First-principles data

Calculations on MoOCl4 in I4 with rev-vdW-DF2 yield an a of 8.312 Å, a c of 3.974 Å, a mass per unit volume of 3.069 g/cm^3, a mean nearest-neighbor separation of 2.106 Å and a mean shortest distance from Cl to any other atom of 2.302 Å.
Calculations on S substituting for B in YRh3B2 in P6/mmm (1 in 12) with r2SCAN yield an a of 5.388 Å, a c of 3.185 Å, an average of the 6 shortest interatomic distances from the doping site of 2.411 Å and a relative variation of the volume per atom of 2.050 %.
Calculations on orthorhombic CuMg2 in Fddd, #70 with r2SCAN yield an a of 5.203 Å, a cell parameter along the b axis of 8.949 Å, a c of 18.21 Å, a mass per unit volume of 3.514 g/cm^3, a mean nearest-neighbor separation of 2.659 Å and a shortest nearest-neighbor distance of 2.589 Å. In experiments on it, a = 5.284, b = 9.07, c = 18.25 Å (diffraction, on the paper's own axes).
Calculations on monoclinic ordered InP0.625Sb0.375 in Pm, #6 with r2SCAN yield an a of 8.724 Å, a cell parameter along the b axis of 4.345 Å and a c of 12.29 Å.
With r2SCAN, we obtain for tetragonal NiMnSrGe2 in I-4m2, #119 an a of 4.208 Å and a c of 10.60 Å.
With PBEsol, we obtain for orthorhombic Rh6MnCr5 in Cmmm, #65 (remark: not the ground state; doubtful) an a of 3.724 Å, a cell parameter along the b axis of 11.27 Å, a c of 7.226 Å, a mass per unit volume of 10.21 g/cm^3, a mean nearest-neighbor separation of 2.590 Å and a shortest nearest-neighbor distance of 2.577 Å.
With r2SCAN, we obtain for the point defect Bi_Cu in cubic CuPt7 in Fm-3m, #225 (1 out of 4) an a of 7.870 Å, an average of the 12 shortest interatomic distances from the doping site of 2.871 Å and a relative variation of the volume per atom of 2.504 %.
With r2SCAN, we obtain for the point defect Ge_Al (site 2 of 2) in tetragonal Al4Cu15Ag in P4/mmm, #123 (12.5% Ge substitution) (remark: doubtful: the k-mesh, or the interpolation on it, may be too coarse) an a of 3.663 Å and a c of 18.30 Å.
With r2SCAN, we obtain for Ti substituting for Sc in ScAlO3 perovskite in Pnma (1 in 8) an a of 5.220 Å, a cell parameter along the b axis of 7.197 Å, a c of 4.921 Å, an average of the 8 shortest interatomic distances from the doping site of 2.241 Å and a relative variation of the volume per atom of -0.422 %.
With PBEsol, we obtain for the point defect As_Se (next to 2 Ge and 1 Sn) in a sheet of ordered Sn0.5Ge0.5Se (1 out of 16) an a of 4.119 Å, a cell parameter along the b axis of 8.183 Å, a height difference Δz between the highest and lowest atoms of 2.945 Å and a change in the in-plane area per atom of -1.155 %.
Calculations on the point defect Mg_Ni (4-fold site) in tetragonal Ni5CuTe8 in I-4m2, #119 (1 out of 10) with r2SCAN yield an a of 7.663 Å, a c of 10.93 Å, an average of the 4 shortest interatomic distances from the doping site of 2.713 Å and a relative variation of the volume per atom of 3.922 %.
Calculations on the point defect Al_Cd in orthorhombic ZnHgCd2Se4 in Amm2, #38 (1 out of 8) with r2SCAN yield an a of 4.255 Å, a cell parameter along the b axis of 8.543 Å, a c of 12.03 Å, an average of the 4 shortest interatomic distances from the doping site of 2.438 Å and a relative variation of the volume per atom of -0.198 %.
With r2SCAN, we obtain for the point defect Sr_Ta in trigonal TaSi2 in P3212, #153 (1 out of 9) an a of 4.838 Å, a c of 6.702 Å, an average of the 10 shortest interatomic distances from the doping site of 2.851 Å and a relative variation of the volume per atom of 4.685 %.
With r2SCAN, we obtain for hexagonal LiNaTe in P-62m, #189 an a of 7.484 Å and a c of 4.563 Å.
With r2SCAN, we obtain for Na substituting for Fe in rhombohedral BiFeO3 in R3c (1 in 8) an a of 5.584 Å, a c of 13.92 Å, an average of the 6 shortest interatomic distances from the doping site of 2.231 Å and a relative variation of the volume per atom of 0.634 %.
With HSE06, we obtain for monoclinic In4Sc4K8PO15 in Cm, #8 an a of 11.49 Å, a cell parameter along the b axis of 13.16 Å and a c of 7.328 Å.
Calculations on the point defect Ca_Bi in rhombohedral AlBiO3 in R3c, #161 (1 out of 8) with r2SCAN yield an a of 5.352 Å, a c of 13.20 Å, an average of the 6 shortest interatomic distances from the doping site of 2.461 Å and a relative variation of the volume per atom of -1.590 %.
Calculations on monoclinic Mo2Nb6Ta in C2/m, #12 with r2SCAN yield an a of 10.41 Å, a cell parameter along the b axis of 3.252 Å, a c of 9.845 Å, a mass per unit volume of 9.854 g/cm^3, a mean nearest-neighbor separation of 2.779 Å and a β (conventional cell) of 109.8 degrees.
Calculations on the point defect Ga_Si in cubic RhV6Si in Pm-3, #200 (1 out of 4) with r2SCAN yield an a of 4.721 Å, an average of the 12 shortest interatomic distances from the doping site of 2.677 Å and a relative variation of the volume per atom of 0.543 %.
With r2SCAN, we obtain for the point defect C_B in tetragonal FeW2B2 in P4/mbm, #127 (1 out of 12) an a of 5.746 Å, a c of 3.150 Å, a mean dopant–nearest-neighbour distance of 1.779 Å and a relative variation of the volume per atom of -0.442 %.
With r2SCAN, we obtain for the point defect Br_F (site 1 of 2) in tetragonal TaAgF6 in P42/mcm, #132 (1 out of 24) an a of 5.114 Å, a c of 9.237 Å, a mean dopant–nearest-neighbour distance of 2.531 Å and a relative variation of the volume per atom of 3.278 %.
With r2SCAN+rVV10, we obtain for PbSnTe2 in Amm2 an a of 4.613 Å, a cell parameter along the b axis of 4.531 Å, a c of 12.56 Å, a mass per unit volume of 7.353 g/cm^3, a mean nearest-neighbor separation of 2.967 Å and a mean interlayer distance of 6.279 Å.
Calculations on the point defect Ni_Fe in naquite (FeSi) (1 out of 16) with PBEsol yield an a of 4.407 Å, an average of the 13 shortest interatomic distances from the doping site of 2.531 Å and a relative variation of the volume per atom of 0.226 %.
With PBEsol, we obtain for Mg substituting for Fe (site 1 of 3) in FeGa in R-3m (1 in 13) an a of 12.39 Å, a c of 7.561 Å, an average of the 12 shortest interatomic distances from the doping site of 2.547 Å and a relative variation of the volume per atom of 2.364 %.
With r2SCAN, we obtain for the point defect Bi_Te (site 3 of 4) in monoclinic Cd3SeTe2 in Cm, #8 (1 out of 12) an a of 15.13 Å, a cell parameter along the b axis of 4.473 Å, a c of 12.97 Å, an average of the 4 shortest interatomic distances from the doping site of 2.844 Å and a relative variation of the volume per atom of 0.311 %.
Calculations on the point defect Sr_K in monoclinic Ag2KRb3Sb2 in Pm, #6 (1 out of 4) with r2SCAN yield an a of 6.605 Å, a cell parameter along the b axis of 6.443 Å, a c of 7.169 Å, an average of the 15 shortest interatomic distances from the doping site of 4.028 Å and a relative variation of the volume per atom of -0.633 %.
Calculations on rhombohedral Al8NbHf3 in R3m, #160 with r2SCAN yield an a of 5.218 Å and a c of 25.59 Å.
With PBEsol, we obtain for the point defect Ru_Nb in tetragonal NbEuNaKO5 in P4/nmm, #129 (1 out of 4) an a of 5.680 Å, a c of 8.138 Å, an average of the 5 shortest interatomic distances from the doping site of 1.849 Å and a relative variation of the volume per atom of 0.092 %.
With r2SCAN, we obtain for Ag substituting for Pt in PtPdGe4 in R-3m (1 in 4) an a of 4.272 Å, a c of 20.92 Å, an average of the 8 shortest interatomic distances from the doping site of 2.677 Å and a relative variation of the volume per atom of 1.414 %.
With r2SCAN, we obtain for the point defect Sc_Sb in rhombohedral Sb in R-3m, #166 (6.25% Sc substitution) an a of 4.321 Å, a c of 11.31 Å, an average of the 6 shortest interatomic distances from the doping site of 3.040 Å and a relative variation of the volume per atom of -3.527 %.
With PBEsol, we obtain for tetragonal Ga4ZnMn5 in P4/mmm, #123 an a of 2.677 Å and a c of 17.72 Å.
Calculations on hexagonal In2PtHf6 in P-62m, #189 with r2SCAN yield an a of 8.068 Å and a c of 3.416 Å.